beta-Si3N4, Ge_Si-O_N, charge 0, spin 1/2, on the N site with 3 Si at a mean 1.73 Å, about Cs symmetry, nucleus: Ge with 3 N at 1.84 to 1.86 Å, part of the defect and with the most spin by PBEsol on HSE06 geometries (remark: this charge is never the stable one) -> ⁷³Ge quadrupolar coupling constant 4.46 MHz, ∫(ρ↑ − ρ↓) dV over the atom's Voronoi cell 0.483 electrons
InGaZnO4 (amorphous, low density, 5.24 g/cm³), O atom (neighbours Ga at 2.00 Å (which has 5 O), Zn at 2.03 Å (5 O), Zn at 2.08 Å (4 O), In at 2.10 Å (4 O); 2.91 Å from the defect) at an O vacancy (charge +2; the missing O was bonded to 1 In, 1 Ga and 1 Zn; nearest metals In at 2.6 Å, Zn at 2.9 Å and Zn at 3.4 Å), 1 eV smearing, energy calibration from the experimental ZnO peak position by LAK with a full core hole on r2SCAN geometries (remark: such values missed their lab check; a learned potential made the glass; includes a lasting rearrangement of the glass) -> O K-edge onset energy (σ = 0.25 Mb) 530.65 eV, normalized first moment of the O K-edge XAS spectrum over 528–548 eV 538.32 eV, 1st peak energy in O K-XANES (of 2 peaks) 531.0 eV, hν at the 2nd of 2 O K-edge absorption maxima 535.4 eV
180° DW on (110) in o-ZrO2 (Pca21), with the tetragonal pattern reversed and the polar layers in register by r2SCAN+rVV10 -> d_mean(Zr) inside a domain 2.160 Å, ⟨d(Zr)⟩ at the DW 2.161 Å, average bond distance around Zr in the transition state of domain-wall migration 2.188 Å
H on O's site in a stack of amorphous HfO2 between TiN(001) electrodes with 5.2 more O per nm², 9.5 Å from the electrode's outer plane at interface 1, in the amorphous HfO2, at a site bonded to 4 Hf, 8.6×10¹³ per cm² by LAK (remark: one site in one model) -> formal charge state of the defect at the electrode's E_F 1 e, ΔN_Bader of the electrode due to the defect (positive for electrons gained) 0.36, net Bader charge of the H atom -0.68 e
CrB-type NbB (Cmcm), cell edges c, a, b in order of increasing length by RPBE -> length of lattice vector a 3.319 Å, unit-cell parameter b 8.797 Å, unit-cell parameter c 3.186 Å; vs measured: a = 3.298, b = 8.724, c = 3.166 Å (diffraction, on the paper's own axes)
interstitial H near the interface of SiO2 on Si(001) (model 2), 0.4 Å into the Si from interface 2, bonded to 2 Si at charge +1, bonded to 1 Si at charge -1 by r²SCAN (remark: one site in one model; a metastable level in HSE06; the same calculation in HSE06 missed its lab check) -> Fermi energy relative to the Si VBM at which charge states 0 and -1 are equally stable 0.53 eV
substitutional Y–S vacancy complex, with Y at the Mo site, in freestanding monolayer 2H-MoS2 by r2SCAN+rVV10 + SOC (remark: such values missed their lab check) -> (+1/0) donor level above the valence band -0.11 eV, (+1/0) donor level below the conduction band 1.84 eV, ε(+1/0) − E_vac -6.24 eV, (0/−1) acceptor level above the valence band 0.78 eV, (0/−1) acceptor level below the conduction band 0.95 eV, ε(0/-1) − E_vac -5.34 eV
atomic O adsorbed on hydroxylated wurtzite ZnO(0001), with 5.6 bridging OH per nm², coverage 0.92 per nm² by RPBE-D3//r2SCAN+rVV10 (remark: not checked against measurements; the slab has an unscreened polarization field; a bond of the surface opens) -> adsorption energy E_ads (negative = exothermic) -2.47 eV, E_ads (vs. ½ O2) 0.43 eV
Co/Ru(0001) (single adatom, 3% biaxial tensile strain) by r2SCAN+rVV10 (remark: this method missed its lab check on metal adatoms) -> energy of adsorption from the free atom (negative for stable adsorption) -4.197 eV
the gas-phase protolysis TaCl5 + HCOOH → Ta(HCOO)Cl4 + HCl by ωB97M-V//ωB97X-D3(BJ) (remark: this method missed its lab check on transition metals' reaction enthalpies) -> enthalpy change of the reaction at 298 K -28.4 kJ/mol, Gibbs free energy of reaction at 100 °C and 1 bar -18.6 kJ/mol, Gibbs free energy of reaction at 200 °C and 1 bar -16.3 kJ/mol, Gibbs free energy of reaction at 300 °C and 1 bar -14.2 kJ/mol, Gibbs free energy of reaction at 400 °C and 1 bar -12.2 kJ/mol
otherwise hydrogen-covered silicon (001)-(2×1) surface, reaction Si2H5* + H* → SiH2* + SiH4(g) (elimination from an adsorbed fragment; the group's SiH3 leaves with the other site's H) at neighbouring atoms of two dimers in one row (Ge-Si2H5 and Ge-H), A = 2.36 nm² per surface cell by r2SCAN+rVV10 (remark: not checked against measurements) -> reaction energy ΔE_r to the isolated products 1.06 eV, reaction energy ΔE before by-product desorption, products adsorbed 0.83 eV, energy cost of desorbing the gaseous product from the surface 0.23 eV
gas-phase dissociation GaMe(SiMe3) → GaMe + SiMe3 by ωB97M-V//ωB97X-D3(BJ) (remark: not checked against measurements) -> bond dissociation energy D_0 1.22 eV